[vdW-DF-cx] γ-magnesium hydride (Pbcn, no. 60), -1% biaxial strain parallel to (001): volume = 10.0 Å³ per atom; vs expt.: unstrained MgH2 (P42/mnm): volume 10.27 Å³/atom (diffraction)
[PBEsol] TaVMoO8 (Cm), -1% uniaxial strain along [001]: volume = 13.2 Å³ per atom
[MACE-MPA-0 (machine-learned potential)] WSeO6 (Pmma, no. 51) (remark: doubtful: it relaxed to a cell whose proportions differ from the given one's by over 8%): volume = 14.1 Å³ per atom
[PET-OMat-S+D3(BJ) (machine-learned potential)] ordered Ba0.5Sr0.5ZrO3 (P4/mmm, no. 123), +2.4% biaxial strain parallel to (001): volume = 15.2 Å³ per atom
[PET-OMat-S (machine-learned potential)] B11 TiAg (P4/nmm, no. 129): volume = 17.5 Å³ per atom; vs expt.: TiAg (P4/mmm): volume 17.17 Å³/atom (diffraction)
[PET-OMat-S (machine-learned potential)] ordered GaP0.5As0.5 (Cm, no. 8): volume = 22.3 Å³ per atom
[PBE+D4] monoclinic barium bismuthate (C2/m, no. 12): volume = 17.2 Å³ per atom; vs expt.: volume 16.51 Å³/atom (diffraction)
[PBE+U] Ba4VOs2O12 (R-3m): volume = 13.9 Å³ per atom